Task: estimate the LDA result for LaCrSe3 (R-3) (remark: doubtful: it includes the strain energy of another functional's geometry).
Answer: formation enthalpy -1.09 eV atom⁻¹

Task: estimate the r2SCAN+D3(BJ) result for N (P63/mmc) (at 0.5 GPa).
Answer: calculated band-gap energy 7.10 eV
Measurements on N2 (Pa-3) find an optical gap of 8.5 eV (film, 6 K, VUV absorption).

Task: estimate the LDA (VWN) result for orthorhombic PdNiY2Si (Imm2, No. 44).
Answer: electronic density of states near the Fermi level (within about 0.2 eV) 0.744 states/eV per atom

Task: estimate the r2SCAN result for hexagonal Nb3V3Ge2Si (P-62m, No. 189) (without spin polarization).
Answer: mean atomic volume 15.1 Å3/atom

Task: estimate the r2SCAN+rVV10 result for C10H10Br2N2Pd (C2/m) (-3% biaxial strain in the (100) plane).
Answer: energy relative to the unstrained structure 1.406 meV per atom and average in-plane stress (tensile positive) -0.524 GPa

Task: estimate the PBEsol result for orthorhombic SnW2Ta (Ama2, No. 40).
Answer: electronic density of states near the Fermi level (within about 0.2 eV) 0.450 states/eV per atom

Q: What does MS0 give for tetragonal Ga2IrPtBa (I-4m2, No. 119)?
A: The formation enthalpy is -0.64 eV atom⁻¹.

Task: estimate the MGGAC result for rhombohedral BiMoF6 (R-3, No. 148).
Answer: calculated band-gap energy 2.76 eV

Q: What does sX-LDA give for cubic PtHf3 (Pm-3n, No. 223)?
A: The electronic density of states near the Fermi level (within about 0.2 eV) is 0.835 states/eV per atom.

Q: What does r2SCAN give for rhombohedral ordered Mg0.5Cd0.5S0.75Te0.25 (R3m, No. 160)?
A: The mean atomic volume is 26.5 Å3/atom.

Q: What does r2SCAN+D3(BJ) give for tetragonal calcium hydride (P4_2/mnm, No. 136)?
A: The calculated band-gap energy is 3.26 eV.

Q: What does r2SCAN+D3(BJ) give for Se (C2221) (-3% uniaxial strain along [010]) (remark: doubtful: it relaxed to a cell whose proportions differ from the given one's by over 8%)?
A: The electron band mass is 0.59 m_e.